DFT results

formula & symmetry & system & lab value & method & remark & result \\
\hline
BiVN2F2 & Cmmm & - & - & HSE06 & - & largest spin moment on one atom 1.408 μB \\
Se & P3121 & +2% uniaxial strain along [11-20] & unstrained Se (trigonal, P3121): hole mass = 1.4 m_e (density-of-states) & LDA & - & hole mass (harmonic mean over directions) 0.175 m_e; energy relative to the unstrained cell 0.764 meV/atom; uniaxial stress, positive in tension 0.552 GPa \\
GeSiO4 & Cmmm & +2% uniaxial strain along [001] & - & PBE+D3(BJ) & - & volume 9 Å³ per atom \\
Al6AsP2Sb3 & Cm & +1.6% uniaxial strain along [001] & - & rSCAN & - & hole mass (harmonic mean over directions) 0.230 m_e \\
CaScGaC2 & P-4m2 & - & - & LDA & - & formation energy 0.7 eV per atom \\
PbCdS2 & R-3m & - & - & PBEsol & - & formation energy -0.5 eV per atom \\
InP & - & - & highest zone-centre phonon = 306.9 cm⁻¹ (zinc blende (B3), confocal micro-Raman) & PBEsol+D3(BJ) & without LO-TO splitting & highest zone-center phonon 306 cm⁻¹ \\
VW3CN3 & P3m1 & - & - & PBEsol & - & lattice constant a 2.842 Å; lattice constant c 11.19 Å; density 13.93 g/cm³; mean distance to the nearest neighbour 2.146 Å; shortest distance from W to its first shell of neighbours 2.146 Å; longest distance from W to its first shell of neighbours 2.190 Å \\
PtNi3 & Pmmm & - & - & PBEsol & - & volume 12 Å³ per atom \\
InLiO & P4/mmm & - & - & PBEsol & - & volume 13 Å³ per atom \\
Cd3ZnSe2Te2 & P3m1 & -1.5% uniaxial strain along [0001] & - & PBE+U & doubtful: the gap is so narrow that the bands may be crossed or inverted & calculated band gap 0.1 eV \\
ZnSiN2 & P3m1 & - & - & PBE & - & volume 11 Å³ per atom \\
IrCoSi2 & Pmc21 & - & - & PBE & - & density 9.888 g/cm³; mean distance to the nearest neighbour 2.309 Å; lattice constant a 3.025 Å; lattice constant b 6.215 Å; lattice constant c 5.490 Å; mean distance from the Co site to its 10 nearest neighbours 2.539 Å \\
PtPdGe & I-4m2 & - & - & PBEsol & - & density of states within about 0.2 eV of the Fermi level 0.276 states/eV per atom; mean Fermi velocity 9.796 10⁵ m/s; Drude plasma energy (mean over directions) 6.787 eV; Drude plasma energy (in the basal plane) 5.543 eV; Drude plasma energy (along c) 8.761 eV; resistivity times mean free path, ρλ (mean over directions) 11.26 10⁻¹⁶ Ω m² \\
LaLi2In & Fm-3m & - & - & PBEsol & - & volume 22 Å³ per atom \\
HgPNI2 & Amm2 & at 3 GPa & - & HSE06@PBE & - & calculated smallest direct gap 1.660 eV \\